AlIn2Se3 (space group P1, #1), +3.6% uniaxial strain along [010], other dimensions held; GLLB-SC; calculated Eg: 1.65 eV
Ga3Se2S (space group P3m1, #156), at 3 GPa; M08-SO; calculated Eg: 3.33 eV
β-O; HSE12; calculated Eg: 5.36 eV
Zr4Pd5In (space group P4/mmm); HISS; calculated Eg: 0.00 eV
ZnAl2HfN4 (space group I-42m); DFT (r2SCAN); calculated Eg: 3.03 eV
YAuOS (space group Cmme, #67); hybrid DFT (HSE06); calculated Eg: 1.05 eV
BaSr3SeTe3 (space group Amm2), +2% biaxial strain in the (010) plane; DFT (PBEsol); calculated Eg: 1.61 eV
Nb2MoWS6Se2 (space group P1, #1), -3% biaxial strain in the (001) plane, other dimensions held; rev-vdW-DF2; calculated Eg: 0.00 eV
C6H6Br2N2O (space group P-1, #2), on the lattice of C6H6I2N2O; DD-RSH-CAM; calculated Eg: 5.93 eV
Hf5Al3 (space group I4/mcm, #140); DFT (PBEsol); calculated Eg: 0.00 eV
SrCaCo4C4 (space group I422, #97); r2SCAN+rVV10; calculated Eg: 0.00 eV
FePd3B4 (space group Pmm2); TM; calculated Eg: 0.00 eV
Ca4N2Se (space group Cmcm, #63); DFT (r2SCAN); calculated Eg: 1.22 eV
CaIn2BaCl6 (space group R3, #146); r2SCAN0; calculated Eg: 5.45 eV
Ba2BiTaO6 (space group R-3), at 2 GPa; WC; calculated Eg: 2.46 eV; vs experimental value: Ba2BiTaO6 (R-3): band gap = 3.2 eV (film, 40 nm, optical absorption)
Ca2ZrO4 (space group I4/mmm, #139); GW (G0W0@r2SCAN); calculated Eg: 5.13 eV
InNF (space group C2/m, #12); sX-LDA (remark: doubtful: it relaxed to a cell whose proportions differ from the given one's by over 8%); calculated Eg: 1.62 eV
Sn2SiPTe2 (space group P-4m2, #115); HSEsol; calculated Eg: 0.00 eV
La2FeSn (space group Pnma); HSE12s; calculated Eg: 0.00 eV
Sc3Al2N5 (space group I-4m2), on the lattice of Sc3Ga2N5; MGGAC; calculated Eg: 2.60 eV
In6AlSb7 (space group R3m, #160); mBEEF; calculated Eg: 0.00 eV
Bi2InS4I (space group C2/m), +3% biaxial strain in the (001) plane; DFT (LDA); calculated Eg: 1.13 eV
Hf2ZrSeTe5 (space group P3m1, #156); HSE06+D3(BJ); calculated Eg: 0.00 eV
Mg2SrUO6 (space group R-3, #148); DD-r2SCANH; calculated Eg: 5.24 eV